Simulation summary

Q: What does GGA-PBEsol give for rhombohedral Li3Al2 (space group R-3m)?
A: The atomic volume is 15.9 Å^3/atom.

Q: What does GGA-PBE give for tetragonal PbTiO3 (remark: doubtful: it relaxed to a cell whose proportions differ from the given one's by over 8%)?
A: The atomic volume is 14.0 Å^3/atom.
Experimentally, it has a volume of 12.63 Å³/atom (diffraction).

Task: estimate the PET-OMAD-S (machine-learned potential) result for zinc-blende GaAs (space group F-43m).
Answer: atomic volume 22.7 Å^3/atom
In experiments on it, the volume is 22.59 Å³/atom (diffraction).

Task: estimate the SevenNet-0 (machine-learned potential) result for vacancy-ordered double perovskite Cs2SnCl6 ((001) plane strained biaxially by -0.5%).
Answer: atomic volume 34.6 Å^3/atom
Experiment gives unstrained Cs2SnCl6 (Fm-3m) a volume of 30.97 Å³/atom (diffraction).

Q: What does GFN1-xTB (tight binding) give for InP?
A: The atomic volume is 26.7 Å^3/atom.
Measurements on it find a volume of 25.41 Å³/atom (diffraction).

Task: estimate the GGA-PBEsol result for rutile SnO2 (space group P4_2/mnm).
Answer: atomic volume 12.2 Å^3/atom
In experiments on SnO2 (P42/mnm), the volume is 11.92 Å³/atom (diffraction).

Task: estimate the revTPSS result for CsCl-type LaCd (under 2 GPa).
Answer: atomic volume 28.0 Å^3/atom
As measured, LaCd (Pm-3m) at ambient pressure has a volume of 29.89 Å³/atom (diffraction).

Task: estimate the DFT-LDA result for CaScGeH (space group P-6m2).
Answer: atomic volume 18.1 Å^3/atom